First-principles data

## tetragonal neodymium nickel aluminum silicide Nd2Ni4AlSi3 [P-4m2]
PBEsol results
density of states within about 0.2 eV of the Fermi level: 1.574 states/eV per atom
spin polarisation near the Fermi level: 59.41 %
largest spin moment on one atom: 2.928 μB

## pseudowollastonite-type SrSiO3, +2.4% uniaxial strain along [010]
PBEsol results
volume: 15.0 Å³ per atom
experimental value: unstrained SrSiO3 (C2/c): volume = 14.92 Å³/atom (293 K, diffraction)